DFT results

DFT-LDA gives GaInNSb [#160] (remark: doubtful: it includes the strain energy of another functional's geometry) an E_form of -0.01 eV per atom.

DFT-LDA predicts that AlZn2AgSe2S2 [#42] has an E_form of -0.70 eV per atom.

RPA@r²SCAN gives NiAu3 [P4/mmm] an E_form of 0.05 eV per atom.

DFT (PBEsol) predicts that AgPdSc4 [#65] has an E_form of -0.34 eV per atom.

PET-OMat-S (machine-learned potential) predicts that Sn5Mg [#189] has an E_form of 0.00 eV per atom.

RPA@r²SCAN predicts that Zr2CN4 [#164] has an E_form of -1.10 eV per atom.

HSE06 hybrid DFT gives PtSb2 [#225] an E_form of -0.34 eV per atom. As measured, PtSb2 (Pa-3) has a formation enthalpy of -161 kJ/mol (at 298 K, by direct synthesis calorimetry).

r2SCAN meta-GGA predicts that Al2At3 [#141] (remark: doubtful) has an E_form of -0.03 eV per atom.

DFT-LDA predicts that Bi4Cu2Mg2Ba3 [#164] (remark: doubtful: it includes the strain energy of another functional's geometry) has an E_form of -0.59 eV per atom.

PET-OMat-S (machine-learned potential) gives Sn2Hf2Te5S3 [#1] (remark: doubtful: it includes the strain energy of another functional's geometry) an E_form of -0.62 eV per atom.

DFT (PBEsol) gives Co2La2GeSi [#99] an E_form of -0.68 eV per atom.

DFT (PBEsol) predicts that CuAg3 [#139] has an E_form of 0.08 eV per atom.

PBEsol+D3(BJ) predicts that Ga3NP2 [#186] (remark: doubtful: it includes the strain energy of another functional's geometry) has an E_form of -0.20 eV per atom.

HSE06 hybrid DFT predicts that Al2ScGaN4 [#8] has an E_form of -1.15 eV per atom.

HSE06 hybrid DFT predicts that CoRuW6 [#200] has an E_form of 0.30 eV per atom.

BEEF-vdW gives ScLu2S4 [#8] (remark: doubtful: it includes the strain energy of another functional's geometry) an E_form of -2.04 eV per atom.

r²SCAN+D3(BJ) gives RbH2I [#59] (remark: doubtful: it includes the strain energy of another functional's geometry) an E_form of -0.94 eV per atom.

r2SCAN meta-GGA predicts that Sc2SrBaS6 [#8] has an E_form of -2.03 eV per atom.

BEEF-vdW gives Hf2ZrTe4SSe [Cm] an E_form of -1.03 eV per atom.

PET-OMat-S (machine-learned potential) gives TiCu2Se3 [#12] an E_form of -0.64 eV per atom.

HSE06 hybrid DFT predicts that ZnHg3CdTe5 [#160] has an E_form of -0.40 eV per atom.

DFT (PBEsol) gives CoVCrSi [#216] an E_form of -0.43 eV per atom.

vdW-DF2 predicts that Al2RhPt [#139] has an E_form of -0.94 eV per atom.

HSE06 hybrid DFT gives TlBr2I [#194] an E_form of -0.59 eV per atom.

HSE06+D3(BJ) gives SnWS4 [#187] an E_form of -0.54 eV per atom.

HSE06 hybrid DFT predicts that Ta4Nb2C3 [P31m] has an E_form of -0.75 eV per atom.

HSE06 hybrid DFT gives SnHfZn2O6 [#146] an E_form of -2.11 eV per atom.

DFT (PBEsol) predicts that Ga2NbTi3N2 [#156] has an E_form of -1.22 eV per atom.

DFT (PBEsol) predicts that Rb2ScInI2Br4 [P-1] has an E_form of -1.57 eV per atom.

DFT (PBEsol) predicts that RhTiSi [#194] has an E_form of -0.93 eV per atom.

r2SCAN meta-GGA predicts that AlTi2NbB [#123] has an E_form of -0.36 eV per atom.

OFR2 gives RuTa3 [#71] (remark: doubtful: it includes the strain energy of another functional's geometry) an E_form of -0.24 eV per atom.